HfTi7N4 in Imm2 by PET-OMAD-S (machine-learned potential) => ΔE_f -1.46 eV atom⁻¹
MgZnO2 in C2/m, #12 by HSE06@PBE => theoretical E_g^dir 4.339 eV; vs experiment: MgZnO2 (alloy, P63mc): band gap 4.5 eV (film)
Cu2SnBi in P-6m2 by r2SCAN meta-GGA => density of states N(E) averaged over approximately E_F ± 0.2 eV 0.377 states/eV per atom
GeSiO4 in P2/c, #13, +1% biaxial strain in the (001) plane by PET-OMAD-S (machine-learned potential) => average volume per atom 8.6 Å^3/atom
Pd2SnGe in Pmn21, #31, -3% uniaxial strain along [100], other dimensions held by TPSS => density of states N(E) averaged over approximately E_F ± 0.2 eV 0.240 states/eV per atom
In4GaAs5 in I-4m2 by DFT-LDA => ΔE_f -0.22 eV atom⁻¹
CoNiB2 in Pmn21, #31 by PET-OMat-S (machine-learned potential) => lowest zone-centre optic mode frequency (negative when imaginary) 186.4 1/cm
CdS (cadmium(II) sulfide) in P63mc, #186, on the lattice of CdSe by DFT (PBE) => Debye temperature (elastic) 224.7 K; vs experiment: unstrained CdS (P63mc): Debye temperature 216 K (calorimetric, low-temperature limit, T = 0; Mn impurity present)